* Sn4SSe7 (space group C2), on the lattice of Ge4SSe7: r2SCAN calculated direct gap Eg,dir 1.639 eV
* Sr3Hf2SnO9 (space group P4/mmm, No. 123): PET-MAD-S 1.6+D3(BJ) (machine-learned potential) average volume per atom 13.7 Å³/atom
* 27R-SiC (space group R3m), -1% uniaxial strain along [1-100]: MACE-MPA-0 (machine-learned potential) strain energy per atom 1.343 meV per atom, σ_uniaxial (tensile > 0) -4.053 GPa
* Zr2TaNbSi4 (space group P2/m, No. 10), +2% biaxial strain in the (100) plane, other dimensions held: r2SCAN average nearest-neighbour interatomic distance 2.639 angstrom, minimum first-shell distance around Si 2.611 angstrom, maximum distance from Si to its first-shell neighbors 2.723 angstrom
* ZrAg (space group P4/nmm), on the lattice of TiAg: MACE-MPA-0 (machine-learned potential) (remark: without LO-TO splitting) ω_max(Γ) 257 cm-1
* ScN (space group P6_3mc, No. 186), on the lattice of InN: PET-OMAD-S+D3(BJ) (machine-learned potential) lowest optical phonon frequency at Γ (imaginary shown as negative) 179.1 cm-1
* Ta3Nb2C5 (space group Cm, No. 8), on the lattice of Ta3Nb2N5: PBEsol electronic density of states near the Fermi level (within about 0.2 eV) 0.706 states/eV per atom
* Cd2PI (space group R3m, No. 160): PBEsol lowest optical phonon frequency at Γ (imaginary shown as negative) 33.59 cm-1
* Cs3CdBr5 (space group I4/mcm, No. 140): SevenNet-0 (machine-learned potential) formation energy per atom -1.63 eV per atom
* Pb2CGe (space group P-4m2, No. 115): PET-OMat-S (machine-learned potential) formation energy per atom 0.96 eV per atom
* Cd6S3Se2Te (space group Cm, No. 8), +1.6% uniaxial strain along [010], other dimensions held: PBEsol average nearest-neighbour interatomic distance 2.588 angstrom, minimum first-shell distance around Te 2.767 angstrom, maximum distance from Te to its first-shell neighbors 2.799 angstrom
* B4 MgO, at 4.5 GPa: PBEsol cell parameter a 3.453 angstrom, lattice parameter c 4.150 angstrom, calculated density 3.124 g/cm³, average nearest-neighbour interatomic distance 1.994 angstrom, minimum first-shell distance around O 1.994 angstrom, maximum distance from O to its first-shell neighbors 2.075 angstrom; vs lab value: MgO (Fm-3m) at ambient pressure: density = 3.58 g/cm³ (Irtran 5)
* Ag11CuSn4 (space group Fmm2), +3% biaxial strain in the (010) plane, other dimensions held: PBE electronic density of states near the Fermi level (within about 0.4 eV) 0.277 states/eV per atom, strain energy per atom 16.95 meV per atom, average in-plane stress (tensile positive) 4.376 GPa
* In5Cl9 (space group R-3c, No. 167): PET-OMAD-S (machine-learned potential) average volume per atom 27.0 Å³/atom; vs lab value: volume = 28.01 Å³/atom (diffraction)
* Cd6HgSeTe6 (space group Cm): PET-OMAD-S (machine-learned potential) (remark: without LO-TO splitting) ω_max(Γ) 174 cm-1
* Ca2NiWO6 (space group Fm-3m, No. 225): r2SCAN highest spin moment of any atom 1.671 Bohr magnetons; vs lab value: Ca2NiWO6 (P21/c): ordered moment = 1.94 μB (for Ni, at 10 K, by neutron diffraction, on a powder)
* LiRhPtBi (space group F-43m, No. 216), at 6 GPa: rSCAN (remark: doubtful: the average over energy may be far from the value at the Fermi level itself, and can even change the other way) electronic density of states near the Fermi level (within about 0.2 eV) 0.845 states/eV per atom
* Na2Cr2MnO7 (space group P-42_1m, No. 113): r2SCAN highest spin moment of any atom 4.320 Bohr magnetons
* zincblende SiGe, +1.2% biaxial strain in the (110) plane: PBE average volume per atom 22.5 Å³/atom
* Zr5CN4 (space group C2/m), -0.8% biaxial strain in the (100) plane: r2SCAN average volume per atom 12.2 Å³/atom
* Rb4TiPtBr12 (space group P-3m1, No. 164): PET-MAD-S 1.6+D3(BJ) (machine-learned potential) bulk modulus K 15 GPa
* Mn3CuAs2 (space group P4mm), +3.6% uniaxial strain along [110], other dimensions held: PBEsol net spin moment 1.12 μ_B/atom
* FeVSi2 (space group P2_1, No. 4): PBEsol formation energy per atom -0.53 eV per atom
* Na2H2PCl (space group Amm2, No. 38): PBE+D3 (remark: doubtful: the gap is so narrow that the bands may be crossed or inverted) calculated energy gap 0.14 eV